With TPSS, we obtain for the (100) surface of ScVGe2 [Pmn21] (5.6 Å film) a workfunction of 3.71 eV.

With GGA-PBEsol, we obtain for the (10-10) face of Zr3CN2 [P-3m1] (thickness t = 11.3 Å) a workfunction of 3.56 eV.

With GGA-PBE, we obtain for the (0001) face of omega-phase titanium (thickness t = 7.5 Å) a workfunction of 3.68 eV. Experiment gives Ti (P63/mmc) a work function of 4.6 eV ((0001) face).

Calculations on the (110) surface of Co2PdNi [Pmmm] (8.3 Å film) with GGA-PBEsol yield a workfunction of 5.11 eV.

Calculations on the (110) face of rock salt lanthanum monoselenide [Fm-3m] (thickness t = 8.5 Å) with rev-vdW-DF2 yield a workfunction of 2.84 eV.

Calculations on the (11-20) face of Zr2CN [R-3m] (thickness t = 9.9 Å) with rVV10 yield a workfunction of 3.49 eV.

Calculations on the (11-20) face of manganese bismuth (MnBi) [P63/mmc] (thickness t = 4.2 Å) with GGA-PBEsol yield a workfunction of 4.22 eV.

Calculations on the (110) surface of MoSi2-type FeAl2 [I4/mmm] (4.2 Å film) with DFT-LDA (remark: doubtful) yield a workfunction of 4.73 eV.

With r²SCAN, we obtain for the (100) face of SnInAu2 [Pmn21] (thickness t = 8.1 Å) a workfunction of 4.29 eV.

Calculations on the (001) face of Ti4HfN5 [I4/m] (thickness t = 6.5 Å) with r²SCAN yield a workfunction of 2.70 eV.

With PBE+D3(BJ), we obtain for a freestanding sheet of tantalum disulfide (TaS2) [R-3m] (2 layers thick) a workfunction of 5.06 eV. When TaS2 (P63/mmc) is measured, the work function is 5.6 eV.

Calculations on the (001) surface of Ru2GeSi [P21] (14.3 Å film) with GGA-PBEsol yield a workfunction of 4.63 eV.

Calculations on the (101) face of silver(II) oxide (AgO) [P42/mmc] (thickness t = 11.1 Å) with GGA-PBE yield a workfunction of 5.38 eV.

Calculations on the (010) face of W2TaCN2 [Amm2] (thickness t = 13.2 Å) with r²SCAN+rVV10 yield a workfunction of 4.83 eV.

Calculations on the (100) face of ThCr2Si2-type Pd2BaAs2 (thickness t = 4.5 Å) with GGA-PBE yield a workfunction of 3.40 eV.

With GGA-PBE, we obtain for the (101) face of CuAl2-type In2Ag (thickness t = 6.7 Å) a workfunction of 3.97 eV.

With GGA-PBE, we obtain for a thin (110)-oriented layer of indium antimonide (InSb) (ca. 9 Å thick, outermost antimony exchanged for nitrogen) a workfunction of 4.54 eV.

With GGA-PBEsol, we obtain for the (010) face of WNbO4 [Cmmm] (thickness t = 3.5 Å) a workfunction of 5.09 eV.

With GGA-PBE, we obtain for the (10-10) surface of TiO [P-62m] (11.4 Å film) a workfunction of 3.67 eV. When TiO (phase not stated) is measured, the work function is 4.7 eV (photoemission spectroscopy).

With GGA-PBE, we obtain for the (100) face of PtTiGe2 [Pmn21] (thickness t = 5.5 Å) a workfunction of 4.44 eV.

With DFT-LDA, we obtain for a thin (100)-oriented layer of Al4ZnPt (thickness t ≈ 9 Å) a workfunction of 4.26 eV.

Calculations on the (100) face of Pd2SrAs2 [I4/mmm] (thickness t = 6.7 Å) with GGA-PBE yield a workfunction of 3.89 eV.

With GGA-PBEsol, we obtain for the (100) face of MoWTa [Fmm2] (thickness t = 8.0 Å) a workfunction of 4.16 eV.

With r²SCAN, we obtain for a sheet of ZrTe5 [Cmcm] (2 layers) a workfunction of 4.44 eV.